* HfPd4AuZn2 (space group R-3m): DFT (PBE) V/N 16.1 Å^3/atom
* hexagonal tungstic oxide (space group P6/mmm), at 5 GPa: PBE0@PBE calculated electronic band gap 2.88 eV; vs experiment: WO3 (hexagonal, P6/mmm): optical gap = 3.17 eV (nanostructure, hydrothermal nanosheet film grown with 20% ethanol, UV-Vis Tauc plot)
* Pb3C2Ge (space group P3m1), at 2 GPa: PBEsol+SOC V/N 21.2 Å^3/atom
* NbW2MoSe8 (space group Pmm2), uniaxially strained by -3.6% along [001], zero transverse strain: PBE+D3(BJ) average distance from each atom to its closest neighbor 2.518 Å, d_min(W–first shell) 2.509 Å, distance from W to its farthest first-shell neighbor 2.539 Å
* CaCo2ZrO6 (space group P4/mmm): DFT (PBEsol) formation energy -1.99 eV per atom
* In5AlAs6 (space group Immm): PET-OMat-S (machine-learned potential) (remark: without LO-TO splitting) maximum zone-center phonon frequency (no LO-TO splitting) 253 cm^-1
* rock salt lithium chloride, +4.5% (110) biaxial strain, out-of-plane dimension fixed: r2SCAN meta-GGA (remark: doubtful) directionally averaged hole effective mass (harmonic mean) 1.212 m_e
* GeSi3C4 (space group P3m1), ε_[0001] = -0.75%, uniaxial: DFT (PBEsol) average strain perpendicular to the loading direction 0.077 %
* Sr2LaNbO6 (space group P4/mmm): DFT (PBE) V/N 16.5 Å^3/atom
* Li2GaAlO4 (space group C2/m), biaxially strained by +3% in the (001) plane: DFT-LDA V/N 8.5 Å^3/atom
* V2AgO4 (space group Pmma): PBE+U unit-cell parameter a 12.62 Å, unit-cell parameter b 3.067 Å, c 5.204 Å
* Pb2TiSnO6 (space group P4mm), ε_[001] = +1%, uniaxial: DFT (PBEsol) calculated electronic band gap 1.65 eV
* Ga3P2As (space group P3m1): GLLB-SC calculated lowest direct band-gap energy E_dir 2.155 eV
* LiMg2Ag (space group Fm-3m): r2SCAN+D3(BJ) V/N 17.8 Å^3/atom
* Ti3ZrNb2N6 (space group P3m1): DFT (PBE) DOS near EF (about ±0.4 eV) 0.440 states/eV per atom
* hafnium germanate (space group Cmmm): DFT-LDA V/N 10.8 Å^3/atom; vs experiment: HfGeO4 (I41/a): volume = 10.34 Å³/atom (diffraction)
* zirconium(IV) sulfide, nanosheet, biaxial strain ε∥ = +1%: GFN1-xTB (tight binding) (remark: without LO-TO splitting) maximum zone-center phonon frequency (no LO-TO splitting) 275 cm^-1
* BFN (space group P4/mmm), at 7.5 GPa: revTPSS DOS near EF (about ±0.2 eV) 0.245 states/eV per atom, spin polarization P close to the Fermi level -41.33 %, largest local spin magnetic moment μ_spin 3.481 μ_B
* Co7Ni (space group Pmm2): LAK DOS near EF (about ±0.2 eV) 0.701 states/eV per atom, spin polarization P close to the Fermi level -69.47 %, largest local spin magnetic moment μ_spin 1.901 μ_B
* GeBi2SeTe3, nanosheet: DFT-LDA (remark: doubtful) ionization energy 4.75 eV
* KRbGe2O3 (space group R-3m): HSE06@PBE calculated lowest direct band-gap energy E_dir 1.964 eV
* rock salt scandium monophosphide (space group Fm-3m), at 16 GPa: DFT (PBEsol) (remark: without LO-TO splitting) maximum zone-center phonon frequency (no LO-TO splitting) 401 cm^-1
* NbW2CN2 (space group C2), [100]–[010] shear strain: +0.75%: DFT-LDA calculated electronic band gap 0.00 eV
* Cd2MnO4 (space group Fmmm): r2SCAN meta-GGA (remark: doubtful: it includes the strain energy of another functional's geometry) formation energy -1.47 eV per atom
* Cu2FeSn (space group Amm2): DFT (PBE) unit-cell parameter a 4.399 Å, unit-cell parameter b 5.417 Å, c 9.655 Å, D_calc 8.710 g/cm3, average distance from each atom to its closest neighbor 2.612 Å, d_min(Cu–first shell) 2.525 Å
* VTaC2 (space group R-3m): SevenNet-0 (machine-learned potential) V/N 10.2 Å^3/atom
* WSSe (space group P-6m2), P-6m2 order with 35% unlike pairs: DFT-LDA (remark: doubtful: it includes the strain energy of another functional's geometry) ΔE vs. P63mc order 5.957 meV per atom
* NaCuO (space group I4/mmm): DFT (PBE) V/N 15.7 Å^3/atom; vs experiment: volume = 15.27 Å³/atom (diffraction)
* Co3NiSi8 (space group R-3m), +2% biaxial strain in the (0001) plane: PW91 DOS near EF (about ±0.4 eV) 0.300 states/eV per atom
* hafnium zirconate (space group P-4m2), biaxially strained by +0.8% in the (001) plane: DFT (PBE) E_strained − E_unstrained 2.240 meV per atom, average in-plane stress (tensile positive) 4.271 GPa
* yttrium mononitride (space group P4/nmm): LDA (VWN) (remark: doubtful: it includes the strain energy of another functional's geometry) relative energy (rocksalt phase = 0) 499.3 meV per atom
* Hf2W2AlC3 (space group P-3m1), +1.5% biaxial strain in the (0001) plane: DFT (PBE) DOS near EF (about ±0.4 eV) 0.333 states/eV per atom, E_strained − E_unstrained 7.839 meV per atom, average in-plane stress (tensile positive) 6.095 GPa